When CaCo<sub>2</sub>P<sub>2</sub> (space group #139) is calculated with BEEF-vdW, the volume is 14 Å³/atom.
When YbNi<sub>4</sub>Cd (space group #216) is calculated with rev-vdW-DF2, the volume is 14 Å³/atom.
When Y<sub>2</sub>NBi (space group #129) is calculated with r2SCAN, the volume is 23 Å³/atom.
We ran HISS+SOC on ZnInAlTe<sub>4</sub> (space group #82) and found that its volume is 32 Å³/atom.
We ran LDA on LuGaAl<sub>2</sub>S<sub>6</sub> (space group #160) and found that its volume is 20 Å³/atom.
When CsCu<sub>2</sub>BiCl<sub>6</sub> (space group #148) is calculated with PBEsol, the volume is 32 Å³/atom.
We ran PET-OMat-S (machine-learned potential) on PdSn<sub>2</sub> (space group #225) and found that its volume is 24 Å³/atom. Measurements on PdSn2 (I41/acd) find a volume of 21.37 Å³/atom (diffraction).
When KInS (space group #63) is calculated with HISS, the volume is 29 Å³/atom.
When Ni<sub>2</sub>B (space group #140) ((001) biaxial strain, ε = +1%) is calculated with PBEsol, the volume is 9 Å³/atom. In the lab, unstrained Ni2B (I4/mcm) shows a volume of 8.82 Å³/atom (diffraction).
When TaNbGe (space group #69) (under uniaxial strain of +1% in the [001] direction) is calculated with PBEsol, the volume is 17 Å³/atom.
When InGa<sub>2</sub>P<sub>3</sub> (space group #119) ((001) biaxial strain, ε = +2.4%) is calculated with PBEsol+D3, the volume is 22 Å³/atom.
We ran r2SCAN on CaZrN<sub>2</sub> (space group #166) ((0001) biaxial strain, ε = -0.5%) and found that its volume is 13 Å³/atom.
We ran SG4 on In<sub>4</sub>NP<sub>3</sub> (space group #115) and found that its volume is 22 Å³/atom.
We ran BLYP on Ca<sub>3</sub>ZnO<sub>4</sub> (space group #6) and found that its volume is 16 Å³/atom.
We ran PET-OMAD-S (machine-learned potential) on Mg3ZnS2Se2 (space group C2) and found that its volume is 23 Å³/atom.
When SnB<sub>2</sub>TiSe<sub>6</sub> (space group #148) is calculated with HISS, the volume is 23 Å³/atom.